Computed values

1. TiSi2C3 (P3m1), -0.5% biaxial strain in the (10-10) plane: r²SCAN (remark: without LO-TO splitting) top zone-centre optical mode 844 1/cm
2. monoclinic ordered Ga0.25Al0.75As0.5P0.25Sb0.25 (Pm, monoclinic), (001) biaxial strain, ε = +1%: PET-OMAD-S (machine-learned potential) (remark: without LO-TO splitting) top zone-centre optical mode 395 1/cm
3. hexagonal C1 Cu1 N1 S1 (P63mc, hexagonal), (10-10) biaxial strain, ε = +1%: PBEsol (remark: without LO-TO splitting) top zone-centre optical mode 2155 1/cm; vs experimental value: unstrained C1 Cu1 N1 S1 (3-layer polytype, R3m): highest zone-centre phonon 2173 cm⁻¹ (powder, Raman)
4. CuInSn (P4/nmm): PET-OMat-S (machine-learned potential) (remark: without LO-TO splitting) top zone-centre optical mode 151 1/cm
5. tetragonal Ir2RhCu intermetallic (I-4m2, tetragonal): PBEsol (remark: without LO-TO splitting) top zone-centre optical mode 239 1/cm
6. trigonal KBiF6 (potassium bismuth fluoride) (P312, trigonal): PET-MAD-S 1.6 (machine-learned potential) (remark: without LO-TO splitting) top zone-centre optical mode 556 1/cm
7. Hf4CuZn (P4/mmm): PBEsol (remark: without LO-TO splitting) top zone-centre optical mode 173 1/cm
8. YCo2Ge2 (I4/mmm), +3% biaxial strain in the (001) plane: PBEsol (remark: without LO-TO splitting) top zone-centre optical mode 288 1/cm
9. trigonal Zr3PtSe8 (zirconium platinum selenide) (P-3m1, trigonal): r2SCAN+D3(BJ) (remark: without LO-TO splitting) top zone-centre optical mode 269 1/cm
10. monoclinic P1 S1 (C2/c, monoclinic), under 2 GPa: r2SCAN+D3(BJ) (remark: without LO-TO splitting) top zone-centre optical mode 476 1/cm
11. monoclinic ordered MnS0.75Se0.25 (Cm, monoclinic): PET-OMat-S (machine-learned potential) (remark: not the ground state; without LO-TO splitting) top zone-centre optical mode 285 1/cm
12. trigonal O (P3221, trigonal): r2SCAN+D3(BJ) (remark: without LO-TO splitting) top zone-centre optical mode 1020 1/cm
13. tetragonal Al2 B3 N5 (I-4m2, tetragonal), under 4 GPa: PBEsol (remark: without LO-TO splitting) top zone-centre optical mode 1131 1/cm
14. half-Heusler ZrNiGe (F-43m), +1.5% biaxial strain in the (001) plane: PET-OMat-S (machine-learned potential) (remark: without LO-TO splitting) top zone-centre optical mode 240 1/cm
15. trigonal Ti2CuAl3 intermetallic (P3m1, trigonal): PET-OMat-S (machine-learned potential) (remark: without LO-TO splitting) top zone-centre optical mode 315 1/cm
16. rhombohedral ordered Hg0.25Zn0.75S0.75Se0.25 (R3m, rhombohedral): PBEsol (remark: without LO-TO splitting) top zone-centre optical mode 332 1/cm
17. Mg3Y2O6 (R3m): MACE-MPA-0+D3(BJ) (machine-learned potential) (remark: without LO-TO splitting) top zone-centre optical mode 640 1/cm
18. monoclinic Br1 I1 (P21/c, monoclinic): r2SCAN+D3(BJ) (remark: doubtful: it relaxed to a cell whose proportions differ from the given one's by over 8%; without LO-TO splitting) top zone-centre optical mode 224 1/cm
19. monoclinic Mg2V2O7 (magnesium vanadium oxide) (C2/m, monoclinic), (100) biaxial strain, ε = -1.5%: r2SCAN+D3(BJ) (remark: without LO-TO splitting) top zone-centre optical mode 952 1/cm
20. orthorhombic TaW5 intermetallic (Cmmm, orthorhombic), under 6 GPa: r²SCAN (remark: without LO-TO splitting) top zone-centre optical mode 228 1/cm
21. CCl4 (I-42m): SevenNet-l3i5+D3(BJ) (machine-learned potential) (remark: without LO-TO splitting) top zone-centre optical mode 647 1/cm
22. tetragonal Sr2CaInN (strontium calcium indium nitride) (P4/mmm, tetragonal): PBEsol (remark: without LO-TO splitting) top zone-centre optical mode 268 1/cm
23. trigonal Sn3Cd2HgTe6 (tin cadmium mercury telluride) (P3m1, trigonal): HSE06 (remark: without LO-TO splitting) top zone-centre optical mode 152 1/cm
24. monoclinic PtGe (platinum germanide) (C2/m, monoclinic), under 2 GPa: r²SCAN (remark: without LO-TO splitting) top zone-centre optical mode 263 1/cm